DFT results

| Crystal | Symmetry | Case | Functional | Remark | Result | experimental value |
|---|---|---|---|---|---|---|
| Mn4(As3O6)(OH)5 | P-1 | - | r2SCAN+U+rVV10 | the magnetic order is undecided | largest local moment 4.26 μ_B; magnetisation μ$_{0M}$ 0.00 T; energy by which FM order is favored over the best competing order -5 meV per magnetic atom | - |
| AgInGeS₄ | I-4, No. 82 | substitutional Ga on the Ge site | r2SCAN, against HSE06's band edges | - | donor energy level below the bottom of the conduction band 1.85 eV; defect acceptor level above the valence band edge 0.16 eV; min(E$_{T}$ − E$_{V}$, E$_{C}$ − E$_{T}$) for the deepest defect level 0.16 eV; photon energy at the acceptor emission maximum 1.76 eV; classical energy barrier to non-radiative capture at the defect 7.94 eV | - |
| orthorhombic La$_{2}$GeO$_{4}$S | Pbcm | - | HSE06 | - | volume per atom 16.9 Å^3/atom | - |
| rhombohedral Ni$_{3}$Ga$_{4}$ | R$\bar{3}$m | - | r2SCAN | - | volume per atom 13.1 Å^3/atom | Ni3Ga4 (Ia-3d): volume 13.27 Å³/atom (diffraction) |
| Ba3Nb6Si4O26 | P-62m | - | HSE06 | - | calculated VBM–CBM gap 3.87 eV | - |
| rhombohedral In$_{4}$TiO$_{8}$ | R3 | - | the study of doping limits (r2SCAN, against HSE06's band edges) | - | E$_{CBM}$ − E$_{pin}$ for n-type doping -0.09 eV | - |
| triclinic Fe$_{9}$Si$_{12}$B$_{3}$O$_{40}$NH$_{8}$ | P1 | - | r2SCAN+U+rVV10 | - | elastic shear modulus 17 GPa; E-modulus 45 GPa | - |
| hexagonal Sc$_{4}$HC$_{2}$SbO | P6$_{3}$mc | - | r2SCAN | - | elastic shear modulus 54 GPa; E-modulus 139 GPa | - |
| orthorhombic BaSiO$_{3}$ | - | - | HSE06 | - | calculated direct band gap 6.50 eV | - |
| hexagonal Ca$_{2}$PbF$_{6}$ | P$\bar{6}$ | - | r2SCAN+rVV10 | - | elastic shear modulus 42 GPa; E-modulus 110 GPa | - |
| La2GaO2Cl | Cmcm | - | r2SCAN+rVV10 | - | elastic shear modulus 39 GPa; E-modulus 99 GPa | - |
| tetragonal LiCu$_{4}$Mg$_{9}$BeAl$_{5}$Te$_{20}$ | I$\bar{4}$ | - | HSE06 | - | calculated fundamental gap including spin–orbit effects 2.46 eV | - |
| monoclinic MgSc$_{2}$Se$_{4}$ | P2$_{1}$/c | - | r2SCAN | - | formation energy -1.76 eV/atom | - |
| MgAl2CS2 | P-3m1 | - | r2SCAN+rVV10 | - | net magnetization 0.00 μ_B/atom | - |
| (001) orthorhombic TlNiO$_{3}$ surface | Pnma | - | r2SCAN | - | electron work function 6.07 eV | - |
| monoclinic Dy$_{3}$RuGa$_{3}$ | C2/m | - | r2SCAN | - | density 8.73 g/cm³; energy above the lowest-energy combination of other phases 15 meV atom⁻¹; density of states at the Fermi level 0.68 per eV per atom | - |
| monoclinic TiB$_{3}$O$_{6}$ | C2/c | - | HSE06 | - | calculated VBM–CBM gap 3.43 eV | - |
| (100) orthorhombic Y$_{4}$RhSe$_{3}$ surface | Cmcm | - | r2SCAN | - | electron work function 3.41 eV | - |
| (310) cubic AgWO$_{3}$ surface | Pm$\bar{3}$m | - | r2SCAN | perhaps lowered by a distortion | specific surface energy 0.82 J/m^2 | - |
| BaPb7Zr7TcO24 | R3 | - | r2SCAN | - | calculated VBM–CBM gap 2.01 eV | - |
| trigonal Ti$_{15}$S$_{28}$ | P312 | - | r2SCAN+D4 | - | formation energy -1.54 eV/atom | - |
| (110) tetragonal LuAuAl$_{2}$ surface | P4/mmm | - | PBEsol | - | specific surface energy 1.25 J/m^2 | - |
| (211) cubic Th$_{3}$Co$_{3}$Sb$_{4}$ surface | I$\bar{4}$3d | - | r2SCAN | - | specific surface energy 1.07 J/m^2 | - |
| CdAl4As4Te | I-4 | neutral Cd vacancy, Cd-rich | r2SCAN+rVV10 | - | defect formation enthalpy ΔH$_{f}$ 3.36 eV | - |